* BePbN2 (I-42d): GLLB-SC mean electron effective mass 0.12 electron masses
* C34H44 (P-1): HSE06+D3 (remark: doubtful) mean electron effective mass 4.55 electron masses
* zinc monoxide (Pm-3m): HISS+SOC (remark: doubtful) calculated band gap 1.8 eV [expt.: ZnO (P63mc): band gap 3.37 eV (powder, 10 K, photoluminescence)]
* In3Ag2Co2Sb3 (P3m1): PET-OMat-S (machine-learned potential) formation energy 0.0 eV per atom
* C10H12N2O4 (P-1): PBEsol+D3(BJ) (remark: doubtful) mean electron effective mass 4.08 electron masses
* Zr2TiGe6 (C222): r2SCAN meta-GGA volume 17 Å³ per atom
* TaGeNi12Ga2 (I4/mmm): MACE-MPA-0 (machine-learned potential) elastic constant C44 120.1 GPa, Poisson's ratio (Hill average) 0.303, longitudinal speed of sound in a polycrystal 5.569 km/s, transverse speed of sound in a polycrystal 2.959 km/s, elastic Debye temperature 433.8 K
* Li3MgCd4 (P-4m2): PET-OMAD-S (machine-learned potential) bulk modulus 45 GPa